First-principles data

At the DFT-HSE06 level, cubic Ag$_{2}$MgNiF$_{6}$ in Fm-3m shows a largest magnitude of the magnetisation integrated over one Ni-centred atomic sphere of 1.76 Bohr magnetons.
At the DFT-HSE06 level, tetragonal NiNbO$_{4}$ in I4$_{1}$md shows a largest magnitude of the magnetisation integrated over one Ni-centred atomic sphere of 1.04 Bohr magnetons.
According to DFT-r2SCAN, orthorhombic Tl$_{2}$SeO$_{4}$ in P2$_{1}$2$_{1}$2$_{1}$ has an electron effective mass along [010] of 0.77 m₀, an electron effective mass along the c axis of 0.96 m₀ and an effective electron mass in the a direction of 1.0 m₀.
According to DFT-r2SCAN, hexagonal Ti$_{2}$BiN in P6$_{3}$/mmc has an unscreened plasma frequency of 5.10 eV, an rms electron group velocity at E$_{F}$ of 5.89 ×10⁵ m/s, a bulk resistivity × electron mean free path of 11.7 ×10⁻¹⁶ Ω m², a ħω_p,min of 4.42 eV, a maximum plasma frequency of 5.41 eV and a ρλ along the most favorable axis of 10.4 ×10⁻¹⁶ Ω m².
At the r2SCAN+rVV10 level, tetragonal BaCaBi in I4/mmm shows an average volume per atom of 39 A^3/atom.
At the r2SCAN shifted to the HSE06 gap level, NaCm(SeO4)2 in P-1 shows a photon energy at which the direct absorption coefficient reaches 1 μm⁻¹ of 6.08 eV, a calculated onset energy in excess of the band gap E$_{g}$ of 0.58 eV, a photon energy at which the direct absorption coefficient reaches 10 μm⁻¹ of 6.78 eV, a coefficient of direct absorption for 589 nm light of 0.00 per μm and a maximum theoretical PV efficiency for a 0.5-micrometer-thick absorber (direct absorption only) of 0.0 %.
According to DFT-r2SCAN, tetragonal Y$_{2}$AsSe in I4$_{1}$/amd has a d$_{NN}$(Y–As) of 2.83 Å and a d$_{NN}$(Y–Se) of 2.89 Å.
At the DFT-HSE06 level, 1T-SnSeS shows a calculated minimum direct energy gap of 2.19 eV, a calculated band gap including spin-orbit coupling of 1.48 eV and a calculated minimum vertical band gap in the presence of SOC of 2.06 eV. In the lab, SnSeS (alloy, P-3m1) shows a band gap of 1.59 eV (nanostructure, diffuse reflectance).
At the r2SCAN+rVV10 level, BaSrSiSe4 in P21/m shows a V$_{zz}$(Ba) of 4.15 ×10²¹ V/m², an electric field gradient asymmetry η at the barium nucleus of 0.53, a Ba quadrupolar coupling magnitude of 23.7 MHz, a highest nuclear quadrupole resonance frequency of barium of 12.4 MHz, a V$_{zz}$(Sr) of -3.39 ×10²¹ V/m² and an electric field gradient asymmetry η at the strontium nucleus of 0.83.
According to DFT-r2SCAN, orthorhombic ZrIrIn in Pnma has a DOS at E$_{F}$ with SOC of 0.48 per eV per atom.
According to DFT-r2SCAN, YZrNi2 in P21/m has a n(Y 4d) per atom summed over filled states of 2.2, an Y 4d-band center vs. E$_{F}$ (occupied states) of -1.91 eV, a n(Zr 4d) per atom summed over filled states of 3.2, a Zr 4d-band center vs. E$_{F}$ (occupied states) of -2.31 eV, a n(Ni 3d) per atom summed over filled states of 8.8 and a Ni 3d-band center vs. E$_{F}$ (occupied states) of -2.08 eV.
At the DFT-r2SCAN level, orthorhombic Sr$_{5}$PdAg$_{2}$ in Pbam shows a mean atoms-in-molecules (AIM) charge on Sr of 1.20 e, a mean atoms-in-molecules (AIM) charge on Pd of -2.30 e and a mean atoms-in-molecules (AIM) charge on Ag of -1.84 e.